Relaxed structures from a DFT study of vanadium (V, which isn't a vacancy) on Li's site in LiNbO3 (R3c)

They can include metastable forms and reference structures, such as a clean host or a free molecule. Learned potentials proposed many of the starting structures, and made any amorphous part.

A periodic cell (Li15Nb16O48V, charge +3, atomic moments summing to 1 μB), relaxed in r2SCAN with forces of up to 0.35 eV/Å left:
80
Lattice="-5.1376 -8.8986 0 -10.2753 0 0 -5.1376 -2.9662 -9.2559" pbc="T T T"
Li -12.805 -7.392 -9.245
Li -7.748 -7.395 -9.247
V -10.267 -11.792 -9.139
Nb -17.857 -10.353 -8.572
Nb -12.936 -10.316 -8.551
Nb -15.452 -6.022 -8.575
Nb -10.271 -5.93 -8.526
O -9.402 -10.632 -7.77
O -14.8 -4.29 -7.79
O -6.653 -2.834 -7.752
O -12.166 -8.843 -7.675
O -9.271 -7.299 -7.672
O -11.957 -6.124 -7.671
O -6.826 -6.111 -7.674
O -9.593 -4.38 -7.668
O -11.845 -2.856 -7.673
O -14.533 -10.544 -7.638
O -17.291 -8.85 -7.646
O -14.437 -7.265 -7.64
Li -10.272 -8.9 -6.984
Li -12.861 -4.456 -7.012
Li -7.709 -4.446 -6.991
Li -15.415 -8.882 -6.832
Nb -12.832 -7.395 -6.212
Nb -7.732 -7.419 -6.212
Nb -10.262 -2.978 -6.211
Nb -5.146 -2.965 -6.136
O -16.089 -10.341 -5.353
O -13.847 -8.763 -5.369
O -8.727 -8.786 -5.361
O -16.325 -7.612 -5.359
O -13.528 -5.852 -5.351
O -8.587 -3.16 -5.35
O -13.725 -3.119 -5.35
O -10.989 -10.324 -5.34
O -11.169 -7.592 -5.33
O -8.391 -5.87 -5.328
O -11.262 -4.352 -5.333
O -6.107 -4.359 -5.331
Li -12.892 -10.375 -4.654
Li -15.391 -5.986 -4.689
Li -10.267 -5.951 -4.652
Li -7.692 -10.335 -4.647
Nb -12.768 -4.426 -3.95
Nb -15.408 -8.899 -3.919
Nb -10.303 -8.882 -3.915
Nb -7.71 -4.495 -3.919
O -6.819 -9.086 -3.057
O -14.735 -7.342 -3.056
O -9.272 -1.366 -3.057
O -11.953 -9.064 -2.999
O -9.609 -7.343 -3.027
O -11.853 -5.797 -3.014
O -6.736 -5.829 -2.98
O -9.381 -4.637 -3.02
O -4.233 -4.601 -3.027
O -12.146 -2.912 -3.01
O -7.022 -2.921 -3.032
O -4.143 -1.338 -3.019
Li -12.854 -7.409 -2.375
Li -7.73 -7.45 -2.381
Li -10.252 -2.95 -2.359
Li -5.124 -2.927 -2.309
Nb -5.036 -5.815 -1.715
Nb -7.689 -1.572 -1.66
Nb -10.265 -5.928 -1.642
Nb -2.611 -1.459 -1.637
O -13.679 -8.898 -0.689
O -8.376 -8.813 -0.737
O -5.97 -7.458 -0.669
O -11.276 -7.311 -0.742
O -13.729 -6.134 -0.732
O -8.578 -6.12 -0.73
O -10.966 -4.367 -0.737
O -5.808 -4.424 -0.709
O -8.71 -2.851 -0.727
O -3.554 -2.822 -0.725
O -6.051 -1.678 -0.719
O -11.126 -1.508 -0.7
Li -5.135 -0.056 -0.016

A periodic cell (Li37Nb38O114V, charge +4), relaxed in r2SCAN:
190
Lattice="7.7065 10.3818 4.6279 12.8441 -1.4831 -4.6279 -5.1376 11.8649 -4.6279" pbc="T T T"
V 7.706 10.382 -9.24
O 8.327 9.032 -7.839
O 6.226 10.518 -7.839
O 8.563 11.594 -7.839
Li 5.134 8.919 -6.988
Li 10.257 8.886 -6.988
Li 7.725 13.34 -6.987
Nb 10.298 5.929 -6.234
Nb 2.554 10.362 -6.234
Nb 7.705 10.381 -6.21
Nb 10.265 14.852 -6.233
O 12.159 2.976 -5.366
O 9.273 4.574 -5.372
O 6.807 5.742 -5.381
O 11.958 5.738 -5.368
O 4.452 7.476 -5.39
O 9.586 7.483 -5.403
O 1.558 9.021 -5.368
O 6.714 9.005 -5.414
O 11.849 9.017 -5.39
O -0.934 10.229 -5.366
O 4.255 10.203 -5.404
O 9.394 10.211 -5.414
O 1.893 11.928 -5.373
O 7.01 11.929 -5.414
O 12.174 11.923 -5.381
O 4.137 13.48 -5.381
O 9.276 13.459 -5.404
O 11.951 14.643 -5.373
O 6.816 14.652 -5.391
O 9.602 16.386 -5.367
O 11.893 17.941 -5.366
Li 10.278 2.989 -4.671
Li 0.018 11.85 -4.671
Li 12.821 16.305 -4.67
Li 2.561 7.428 -4.635
Li 7.708 7.409 -4.636
Li 12.836 7.403 -4.635
Li 5.13 11.866 -4.637
Li 10.278 11.87 -4.637
Li 7.72 16.314 -4.635
Nb 10.164 0.068 -3.986
Nb -2.456 13.408 -3.987
Nb 15.407 17.668 -3.987
Nb 7.723 4.446 -3.939
Nb 12.854 4.439 -3.926
Nb -0.016 8.894 -3.926
Nb 5.127 8.898 -3.941
Nb 10.279 8.89 -3.941
Nb 2.557 13.333 -3.939
Nb 7.709 13.356 -3.941
Nb 12.835 13.364 -3.939
Nb 10.277 17.811 -3.927
O 5.8 1.533 -3.059
O 10.978 1.529 -3.083
O 3.553 3.096 -3.074
O 8.701 3.071 -3.077
O 13.868 3.072 -3.077
O 6.021 4.254 -3.054
O 11.168 4.257 -3.074
O 3.255 5.994 -3.065
O 8.388 5.979 -3.062
O 13.518 5.979 -3.057
O 0.986 7.55 -3.057
O 6.134 7.541 -3.08
O 11.274 7.537 -3.068
O -1.707 8.701 -3.076
O 3.457 8.715 -3.068
O 8.599 8.715 -3.079
O 13.731 8.722 -3.064
O 0.67 10.446 -3.075
O 5.815 10.441 -3.08
O 10.951 10.441 -3.08
O 16.092 10.429 -3.075
O -1.598 11.974 -3.083
O 3.551 11.992 -3.062
O 8.702 11.989 -3.08
O 13.855 11.987 -3.055
O 0.877 13.175 -3.077
O 6.031 13.163 -3.08
O 11.177 13.175 -3.062
O 16.321 13.156 -3.059
O 3.241 14.904 -3.055
O 8.385 14.895 -3.068
O 13.538 14.898 -3.077
O 6.131 16.43 -3.065
O 11.279 16.443 -3.074
O 0.996 16.456 -3.059
O 3.472 17.621 -3.074
O 8.612 17.618 -3.057
O 13.736 17.642 -3.083
O 10.955 19.374 -3.077
O 8.599 -0.147 -3.039
O -1.86 14.872 -3.04
O 16.378 16.421 -3.04
Li 10.282 5.934 -2.365
Li 2.566 10.374 -2.364
Li 10.269 14.836 -2.365
Li 7.672 1.503 -2.292
Li 15.356 5.905 -2.335
Li 0.003 5.995 -2.335
Li 5.154 5.955 -2.322
Li 7.706 10.381 -2.347
Li 12.815 10.386 -2.322
Li 0.033 14.849 -2.292
Li 5.147 14.804 -2.323
Li 15.411 14.792 -2.293
Li 7.759 19.245 -2.336
Nb 0.108 3.105 -1.774
Nb 17.806 7.439 -1.774
Nb 5.204 20.598 -1.775
Nb 10.294 2.929 -1.652
Nb 5.147 3.005 -1.651
Nb -0.042 11.865 -1.652
Nb 15.373 11.853 -1.651
Nb 2.597 16.285 -1.651
Nb 12.865 16.349 -1.652
Nb 2.569 7.416 -1.617
Nb 7.706 7.42 -1.633
Nb 12.842 7.415 -1.617
Nb 5.141 11.861 -1.634
Nb 10.27 11.862 -1.634
Nb 7.706 16.313 -1.617
O 4.08 1.568 -0.794
O 1.675 2.77 -0.757
O 9.583 4.493 -0.759
O 1.559 6.05 -0.763
O 11.856 6.045 -0.751
O 6.697 6.064 -0.752
O 9.382 7.228 -0.757
O 14.531 7.225 -0.764
O 1.876 8.956 -0.751
O 7.022 8.961 -0.768
O 17.313 8.966 -0.757
O 4.137 10.507 -0.756
O 9.277 10.5 -0.768
O 17.151 11.649 -0.794
O 1.667 11.7 -0.759
O 6.818 11.684 -0.768
O 11.949 11.667 -0.752
O 4.472 13.414 -0.752
O 9.599 13.411 -0.756
O 11.867 14.952 -0.758
O 9.386 16.145 -0.751
O 1.886 17.928 -0.794
O 7.027 17.871 -0.763
O 4.128 19.41 -0.758
O 6.786 2.78 -0.749
O 4.446 4.496 -0.729
O 4.238 7.243 -0.732
O 12.158 8.948 -0.731
O 14.433 10.502 -0.729
O 14.749 13.387 -0.749
O 1.582 14.979 -0.748
O 6.722 14.954 -0.731
O 4.239 16.148 -0.729
Li 5.149 8.921 -0.105
Li 10.249 8.898 -0.106
Li 7.719 13.326 -0.106
Li 7.67 4.447 -0.034
Li 2.562 4.498 -0.006
Li 15.372 8.87 -0.006
Li 12.862 13.318 -0.034
Li 2.584 13.379 -0.033
Li 5.181 17.777 -0.006
Nb 10.246 5.832 0.612
Nb 2.495 10.455 0.612
Nb 10.373 14.856 0.612
Nb 5.144 5.948 0.7
Nb 7.705 10.381 0.667
Nb 12.825 10.38 0.7
Nb 5.146 14.815 0.7
O 8.693 9.006 1.538
O 6.021 10.215 1.538
O 8.404 11.924 1.537
O 3.467 5.75 1.575
O 10.978 7.442 1.56
O 5.845 7.492 1.603
O 3.526 9.018 1.561
O 13.837 9.027 1.574
O 11.139 10.216 1.603
O 6.133 13.438 1.603
O 8.614 14.685 1.561
O 5.814 16.368 1.574
Li 7.721 7.387 2.199
Li 5.104 11.866 2.199
Li 10.292 11.892 2.198
O 6.89 8.993 3.903
O 9.317 10.369 3.903
O 6.911 11.782 3.903

A periodic cell (Li37Nb38O114V, charge +2, atomic moments summing to 1.9 μB), relaxed in r2SCAN:
190
Lattice="7.7065 10.3818 4.6279 12.8441 -1.4831 -4.6279 -5.1376 11.8649 -4.6279" pbc="T T T"
V 7.683 10.418 -9.132
O 8.362 9.011 -7.801
O 6.149 10.507 -7.751
O 8.567 11.625 -7.798
Li 5.134 8.901 -6.963
Li 10.268 8.892 -6.969
Li 7.716 13.341 -6.962
Nb 10.296 5.932 -6.231
Nb 2.561 10.366 -6.231
Nb 7.697 10.376 -6.19
Nb 10.268 14.841 -6.232
O 12.159 3.013 -5.368
O 9.282 4.575 -5.365
O 6.812 5.747 -5.37
O 11.96 5.753 -5.358
O 4.455 7.472 -5.374
O 9.587 7.483 -5.39
O 1.572 9.015 -5.359
O 6.72 8.996 -5.382
O 11.851 9.019 -5.375
O -0.899 10.21 -5.365
O 4.254 10.201 -5.383
O 9.388 10.214 -5.391
O 1.894 11.923 -5.365
O 7.007 11.922 -5.383
O 12.17 11.922 -5.372
O 4.142 13.474 -5.37
O 9.276 13.455 -5.39
O 11.949 14.645 -5.367
O 6.818 14.65 -5.373
O 9.595 16.375 -5.359
O 11.869 17.923 -5.366
Li 10.278 2.982 -4.635
Li 2.567 7.413 -4.624
Li 7.711 7.402 -4.623
Li 12.85 7.417 -4.623
Li 0.024 11.852 -4.637
Li 5.128 11.867 -4.625
Li 10.284 11.869 -4.63
Li 7.708 16.316 -4.624
Li 12.831 16.304 -4.635
Nb 10.201 0.061 -3.958
Nb -2.462 13.365 -3.982
Nb 15.396 17.702 -3.969
Nb 7.719 4.45 -3.932
Nb 12.855 4.449 -3.917
Nb -0.004 8.893 -3.92
Nb 5.125 8.893 -3.924
Nb 10.286 8.888 -3.929
Nb 2.57 13.34 -3.93
Nb 7.711 13.36 -3.925
Nb 12.84 13.352 -3.931
Nb 10.272 17.804 -3.919
O 5.82 1.541 -3.056
O 10.969 1.537 -3.067
O 3.559 3.088 -3.058
O 8.704 3.081 -3.061
O 13.849 3.076 -3.058
O 6.027 4.265 -3.052
O 11.172 4.263 -3.057
O 3.253 5.988 -3.054
O 8.393 5.986 -3.057
O 6.129 7.536 -3.06
O 11.273 7.53 -3.057
O -1.69 8.713 -3.059
O 3.454 8.717 -3.054
O 8.602 8.715 -3.068
O 13.74 8.717 -3.056
O 0.68 10.44 -3.055
O 5.819 10.437 -3.066
O 10.959 10.437 -3.066
O 16.099 10.436 -3.058
O -1.582 11.977 -3.064
O 3.56 11.986 -3.055
O 8.702 11.987 -3.067
O 13.847 11.985 -3.052
O 0.887 13.167 -3.062
O 6.034 13.168 -3.062
O 11.171 13.17 -3.059
O 16.309 13.166 -3.055
O 8.396 14.893 -3.055
O 13.532 14.893 -3.061
O 0.995 16.439 -3.054
O 6.135 16.435 -3.054
O 11.275 16.44 -3.057
O 3.466 17.616 -3.061
O 13.739 17.623 -3.063
O 10.962 19.353 -3.059
O 8.588 -0.16 -3.049
O 13.535 5.984 -3.047
O 0.989 7.537 -3.047
O -1.878 14.873 -3.049
O 3.25 14.895 -3.047
O 16.395 16.429 -3.045
O 8.603 17.623 -3.047
Li 7.695 1.495 -2.298
Li 0 5.944 -2.316
Li 5.141 5.939 -2.311
Li 10.279 5.93 -2.316
Li 15.412 5.925 -2.312
Li 2.57 10.38 -2.316
Li 7.709 10.38 -2.325
Li 12.842 10.379 -2.316
Li 0.014 14.834 -2.302
Li 5.144 14.828 -2.313
Li 10.278 14.832 -2.32
Li 15.412 14.815 -2.3
Li 7.713 19.279 -2.313
Nb 0.05 3.028 -1.669
Nb 17.934 7.421 -1.658
Nb 5.157 2.992 -1.64
Nb 10.28 2.969 -1.614
Nb 2.568 7.412 -1.609
Nb 7.708 7.418 -1.619
Nb 12.85 7.415 -1.611
Nb 0.007 11.86 -1.613
Nb 5.142 11.864 -1.618
Nb 10.276 11.861 -1.621
Nb 15.395 11.864 -1.635
Nb 2.583 16.297 -1.636
Nb 7.705 16.316 -1.611
Nb 12.845 16.316 -1.617
Nb 5.157 20.726 -1.65
O 1.82 0.044 -0.766
O 4.134 1.582 -0.763
O 7.025 8.959 -0.752
O 17.302 8.967 -0.758
O 9.283 10.5 -0.753
O 6.818 11.686 -0.752
O 17.12 11.682 -0.762
O 1.877 17.893 -0.765
O 4.138 19.395 -0.758
O 1.684 2.798 -0.749
O 6.806 2.789 -0.738
O 4.454 4.499 -0.735
O 9.592 4.506 -0.741
O 1.57 6.048 -0.742
O 6.709 6.057 -0.741
O 11.855 6.051 -0.741
O 4.242 7.235 -0.73
O 9.384 7.233 -0.742
O 14.529 7.231 -0.741
O 1.886 8.955 -0.738
O 12.168 8.955 -0.738
O 19.645 10.426 -0.747
O 4.144 10.504 -0.742
O 14.432 10.502 -0.738
O 1.682 11.69 -0.738
O 11.954 11.679 -0.744
O 4.463 13.409 -0.742
O 9.598 13.406 -0.744
O 14.738 13.397 -0.74
O 11.854 14.946 -0.74
O 1.582 14.965 -0.74
O 6.714 14.955 -0.733
O 4.238 16.144 -0.732
O 9.384 16.137 -0.739
O 7.026 17.861 -0.74
O 1.699 20.711 -0.719
Li 2.572 4.465 0.007
Li 7.704 4.455 -0.005
Li 5.144 8.903 -0.016
Li 10.276 8.899 -0.016
Li 15.405 8.889 0
Li 7.709 13.343 -0.023
Li 12.849 13.337 -0.009
Li 2.578 13.355 -0.006
Li 5.153 17.794 0
Nb 5.143 5.938 0.702
Nb 10.278 5.92 0.686
Nb 2.56 10.392 0.685
Nb 7.71 10.382 0.684
Nb 12.845 10.38 0.698
Nb 5.142 14.825 0.702
Nb 10.302 14.836 0.675
O 3.466 5.745 1.579
O 5.832 7.478 1.59
O 10.963 7.472 1.573
O 3.563 9.018 1.58
O 8.7 9.017 1.559
O 13.842 9.021 1.579
O 6.031 10.202 1.558
O 11.168 10.199 1.575
O 8.396 11.925 1.557
O 6.133 13.461 1.587
O 8.599 14.654 1.569
O 5.817 16.372 1.58
Li 7.734 7.418 2.256
Li 5.137 11.848 2.265
Li 10.272 11.861 2.255

A periodic cell (Li37Nb38O114V, atomic moments summing to 1.8 μB), relaxed in r2SCAN with forces of up to 0.11 eV/Å left:
190
Lattice="7.7065 10.3818 4.6279 12.8441 -1.4831 -4.6279 -5.1376 11.8649 -4.6279" pbc="T T T"
V 7.716 10.386 -9.071
O 8.399 8.971 -7.685
O 6.131 10.47 -7.709
O 8.56 11.704 -7.687
Li 5.14 8.878 -6.949
Li 10.281 8.893 -6.944
Li 7.71 13.352 -6.937
Nb 10.282 14.812 -6.253
Nb 10.284 5.932 -6.243
Nb 2.573 10.37 -6.246
Nb 7.716 10.381 -6.201
O 12.155 3.024 -5.374
O 9.288 4.569 -5.365
O 6.821 5.752 -5.369
O 11.96 5.752 -5.369
O 4.456 7.475 -5.368
O 9.594 7.476 -5.375
O 1.582 9.013 -5.368
O 6.719 9.008 -5.353
O 11.857 9.014 -5.37
O -0.876 10.209 -5.366
O 4.251 10.201 -5.375
O 9.398 10.215 -5.357
O 1.893 11.917 -5.37
O 12.165 11.917 -5.371
O 4.144 13.461 -5.371
O 9.28 13.461 -5.368
O 11.958 14.645 -5.369
O 6.816 14.65 -5.368
O 9.6 16.366 -5.373
O 11.859 17.91 -5.373
O 7.005 11.921 -5.35
Li 10.279 2.974 -4.63
Li 2.574 7.414 -4.628
Li 7.713 7.409 -4.623
Li 12.848 7.412 -4.626
Li 0.017 11.86 -4.629
Li 5.131 11.864 -4.62
Li 10.286 11.87 -4.621
Li 7.716 16.309 -4.63
Li 12.838 16.307 -4.627
Nb 10.244 0.024 -3.96
Nb -2.535 13.334 -3.977
Nb 15.431 17.733 -3.979
Nb 12.85 4.447 -3.931
Nb 7.716 4.451 -3.932
Nb 0.002 8.894 -3.931
Nb 5.141 8.896 -3.929
Nb 10.286 8.893 -3.927
Nb 2.574 13.343 -3.935
Nb 7.707 13.347 -3.929
Nb 12.853 13.35 -3.937
Nb 10.275 17.788 -3.937
O 8.595 -0.174 -3.061
O 5.824 1.549 -3.053
O 10.966 1.524 -3.057
O 3.566 3.091 -3.061
O 8.705 3.076 -3.062
O 13.837 3.083 -3.057
O 6.037 4.273 -3.057
O 11.169 4.263 -3.057
O 3.261 5.993 -3.056
O 8.399 5.988 -3.054
O 13.529 5.985 -3.053
O 0.997 7.534 -3.056
O 6.132 7.533 -3.052
O 11.271 7.527 -3.055
O -1.676 8.719 -3.057
O 3.46 8.719 -3.055
O 8.606 8.717 -3.057
O 13.738 8.718 -3.059
O 0.687 10.436 -3.055
O 5.821 10.438 -3.054
O 10.97 10.432 -3.053
O 16.101 10.439 -3.062
O -1.582 11.977 -3.055
O 3.562 11.982 -3.054
O 8.705 11.983 -3.055
O 13.844 11.982 -3.056
O 0.891 13.163 -3.062
O 11.177 13.166 -3.06
O 16.31 13.168 -3.057
O -1.893 14.891 -3.054
O 3.256 14.884 -3.052
O 8.398 14.885 -3.053
O 13.539 14.887 -3.059
O 0.99 16.431 -3.057
O 6.143 16.419 -3.06
O 11.275 16.431 -3.061
O 16.415 16.415 -3.051
O 3.455 17.613 -3.057
O 8.604 17.616 -3.055
O 13.739 17.625 -3.06
O 10.96 19.337 -3.062
O 6.031 13.171 -3.05
Li 7.704 1.485 -2.31
Li 0.008 5.938 -2.317
Li 5.144 5.932 -2.312
Li 10.28 5.925 -2.31
Li 15.409 5.924 -2.315
Li 2.572 10.379 -2.316
Li 7.711 10.38 -2.315
Li 12.85 10.379 -2.312
Li -0.003 14.826 -2.319
Li 5.142 14.829 -2.312
Li 10.285 14.83 -2.319
Li 15.418 14.822 -2.306
Li 7.718 19.272 -2.312
Nb 5.189 20.74 -1.675
Nb 0.031 3.002 -1.649
Nb 5.151 2.971 -1.628
Nb 10.279 2.962 -1.62
Nb 2.574 7.415 -1.618
Nb 7.71 7.416 -1.616
Nb 12.85 7.414 -1.62
Nb 17.946 7.416 -1.643
Nb 0 11.863 -1.621
Nb 5.144 11.867 -1.617
Nb 10.28 11.862 -1.62
Nb 15.409 11.866 -1.63
Nb 2.578 16.306 -1.636
Nb 7.705 16.312 -1.625
Nb 12.861 16.332 -1.632
O 1.692 2.797 -0.757
O 17.287 8.972 -0.767
O 17.105 11.691 -0.753
O 1.835 0.057 -0.732
O 4.154 1.598 -0.743
O 6.817 2.788 -0.738
O 4.458 4.509 -0.745
O 9.58 4.489 -0.739
O 1.579 6.048 -0.745
O 6.717 6.053 -0.741
O 11.855 6.053 -0.736
O 4.248 7.241 -0.738
O 9.386 7.232 -0.74
O 14.528 7.233 -0.745
O 1.885 8.955 -0.744
O 7.026 8.96 -0.748
O 12.163 8.951 -0.736
O 4.146 10.503 -0.743
O 9.289 10.499 -0.746
O 14.432 10.502 -0.744
O 19.608 10.47 -0.744
O 1.678 11.686 -0.742
O 6.82 11.689 -0.746
O 11.96 11.687 -0.745
O 4.457 13.408 -0.742
O 9.601 13.405 -0.745
O 14.736 13.402 -0.744
O 1.581 14.947 -0.747
O 6.715 14.95 -0.737
O 11.86 14.959 -0.749
O 4.243 16.142 -0.738
O 9.386 16.136 -0.744
O 1.869 17.853 -0.745
O 7.028 17.854 -0.741
O 4.102 19.424 -0.734
O 1.673 20.658 -0.736
Li 2.578 4.45 0.005
Li 7.702 4.448 0.001
Li 5.144 8.903 -0.008
Li 10.28 8.891 -0.003
Li 15.409 8.893 0
Li 2.574 13.348 -0.004
Li 7.715 13.348 -0.01
Li 12.85 13.352 -0.004
Li 5.142 17.81 -0.009
Nb 5.139 5.931 0.695
Nb 10.276 5.907 0.678
Nb 2.563 10.388 0.683
Nb 7.711 10.382 0.694
Nb 12.853 10.381 0.685
Nb 5.145 14.833 0.693
Nb 10.299 14.841 0.677
O 3.464 5.755 1.571
O 10.95 7.434 1.611
O 5.828 7.475 1.577
O 3.556 9.015 1.566
O 8.698 9.016 1.563
O 13.839 9.018 1.575
O 6.029 10.207 1.559
O 11.17 10.21 1.572
O 8.402 11.922 1.563
O 6.134 13.464 1.575
O 8.608 14.655 1.564
O 5.829 16.371 1.576
Li 7.734 7.415 2.288
Li 5.133 11.85 2.274
Li 10.278 11.874 2.286

A periodic cell (Li37Nb38O114V, charge -2), relaxed in r2SCAN:
190
Lattice="7.7065 10.3818 4.6279 12.8441 -1.4831 -4.6279 -5.1376 11.8649 -4.6279" pbc="T T T"
V 7.72 10.381 -8.894
O 8.592 9.033 -7.588
O 6.102 10.316 -7.591
O 8.445 11.82 -7.592
Li 5.1 8.839 -6.888
Li 10.366 8.898 -6.886
Li 7.672 13.422 -6.883
Nb 10.212 5.968 -6.286
Nb 2.629 10.428 -6.285
Nb 10.286 14.766 -6.285
Nb 7.712 10.387 -6.212
O 12.155 2.996 -5.367
O 9.28 4.573 -5.374
O 11.952 5.738 -5.401
O 6.826 5.764 -5.371
O 4.463 7.471 -5.374
O 1.562 9.038 -5.401
O 11.861 9.035 -5.374
O -0.917 10.231 -5.369
O 1.889 11.932 -5.374
O 12.157 11.934 -5.371
O 4.148 13.465 -5.372
O 6.807 14.661 -5.373
O 11.959 14.657 -5.373
O 9.615 16.387 -5.4
O 11.888 17.931 -5.369
O 9.615 7.495 -5.327
O 6.733 8.984 -5.286
O 4.252 10.185 -5.331
O 9.414 10.246 -5.283
O 6.985 11.937 -5.285
O 9.264 13.485 -5.328
Li 12.816 7.408 -4.655
Li 2.578 7.454 -4.654
Li 7.738 16.3 -4.653
Li 10.27 2.964 -4.628
Li 7.724 7.412 -4.612
Li -0.004 11.88 -4.63
Li 5.126 11.865 -4.615
Li 10.281 11.89 -4.612
Li 12.862 16.321 -4.628
Nb 10.424 -0.061 -4
Nb 12.823 4.488 -3.963
Nb 0.043 8.906 -3.962
Nb -2.699 13.258 -3.998
Nb 10.26 17.765 -3.962
Nb 15.403 17.973 -4.002
Nb 7.711 4.446 -3.936
Nb 5.178 8.897 -3.924
Nb 10.265 8.941 -3.923
Nb 7.685 13.323 -3.923
Nb 2.567 13.358 -3.937
Nb 12.855 13.359 -3.935
O 8.633 -0.265 -3.051
O 10.967 1.51 -3.057
O 3.579 3.092 -3.069
O 8.699 3.075 -3.063
O 6.043 4.276 -3.056
O 11.154 4.271 -3.068
O 3.274 5.986 -3.053
O 8.398 5.994 -3.057
O 13.52 6.02 -3.072
O 1.021 7.537 -3.074
O 3.474 8.709 -3.05
O 13.737 8.748 -3.055
O 0.69 10.46 -3.069
O 16.094 10.455 -3.069
O -1.605 12.002 -3.06
O 3.562 11.988 -3.058
O 13.835 11.999 -3.056
O 0.885 13.185 -3.062
O 11.171 13.181 -3.056
O 3.252 14.886 -3.055
O 13.547 14.9 -3.061
O 6.115 16.428 -3.054
O 11.284 16.431 -3.067
O 3.457 17.613 -3.069
O 8.586 17.605 -3.073
O 13.769 17.65 -3.059
O 10.942 19.293 -3.051
O 5.829 1.538 -3.04
O 13.806 3.138 -3.049
O 6.13 7.509 -3.025
O 11.281 7.56 -3.049
O -1.618 8.734 -3.049
O 8.608 8.728 -3.025
O 5.824 10.44 -3.027
O 10.993 10.46 -3.023
O 8.698 11.996 -3.024
O 6.006 13.196 -3.024
O 16.314 13.18 -3.041
O -1.977 14.914 -3.046
O 8.373 14.896 -3.048
O 0.988 16.442 -3.041
O 16.475 16.516 -3.046
Li 7.747 1.436 -2.368
Li -0.057 14.832 -2.354
Li 15.446 14.894 -2.354
Li 5.15 5.916 -2.302
Li 10.283 5.943 -2.337
Li 15.39 5.913 -2.315
Li -0.004 5.97 -2.315
Li 2.574 10.381 -2.338
Li 7.71 10.388 -2.303
Li 12.862 10.405 -2.301
Li 5.118 14.84 -2.299
Li 10.273 14.839 -2.337
Li 7.74 19.275 -2.315
Nb 0.048 2.999 -1.655
Nb 17.936 7.441 -1.661
Nb 5.142 20.715 -1.66
Nb 5.133 2.947 -1.6
Nb 10.278 2.951 -1.637
Nb 2.581 7.426 -1.627
Nb 7.706 7.407 -1.614
Nb 12.841 7.424 -1.627
Nb -0.015 11.884 -1.64
Nb 5.13 11.881 -1.615
Nb 10.295 11.874 -1.614
Nb 15.441 11.874 -1.601
Nb 2.557 16.342 -1.598
Nb 7.712 16.309 -1.626
Nb 12.87 16.331 -1.639
O 1.742 2.794 -0.804
O 9.592 4.501 -0.752
O 1.587 6.053 -0.755
O 14.528 7.254 -0.757
O 7.024 8.96 -0.751
O 17.275 9.013 -0.807
O 1.668 11.697 -0.752
O 6.816 11.696 -0.75
O 7.016 17.857 -0.755
O 4.116 19.35 -0.808
O 4.151 1.609 -0.719
O 6.823 2.8 -0.734
O 4.466 4.515 -0.741
O 6.73 6.045 -0.726
O 11.859 6.054 -0.744
O 4.255 7.245 -0.74
O 9.391 7.233 -0.745
O 1.881 8.961 -0.745
O 12.16 8.967 -0.74
O 4.138 10.507 -0.747
O 9.289 10.509 -0.75
O 14.419 10.514 -0.741
O 11.962 11.712 -0.724
O 17.092 11.692 -0.718
O 4.439 13.407 -0.725
O 9.602 13.422 -0.745
O 14.726 13.412 -0.736
O 1.58 14.951 -0.736
O 6.714 14.951 -0.738
O 11.866 14.968 -0.749
O 4.245 16.134 -0.738
O 9.388 16.149 -0.743
O 1.887 17.863 -0.721
Li 2.581 4.426 0.022
Li 7.711 4.444 0.012
Li 5.139 8.912 -0.019
Li 10.274 8.9 -0.019
Li 15.439 8.925 0.02
Li 2.561 13.36 0.008
Li 7.717 13.352 -0.017
Li 12.859 13.362 0.012
Li 5.112 17.81 0.024
Nb 5.135 5.938 0.698
Nb 10.273 5.908 0.676
Nb 2.55 10.406 0.675
Nb 7.708 10.388 0.685
Nb 12.849 10.38 0.699
Nb 5.146 14.84 0.7
Nb 10.306 14.843 0.677
O 8.692 9.006 1.536
O 6.02 10.228 1.532
O 8.415 11.929 1.538
O 3.468 5.775 1.567
O 5.829 7.489 1.571
O 10.966 7.465 1.56
O 3.549 9.026 1.558
O 13.825 9.019 1.568
O 11.161 10.208 1.571
O 6.14 13.464 1.575
O 8.612 14.668 1.562
O 5.836 16.366 1.569
Li 7.722 7.4 2.274
Li 5.124 11.87 2.272
Li 10.291 11.881 2.278
O 6.831 8.866 3.85
O 9.478 10.398 3.846
O 6.827 11.907 3.854
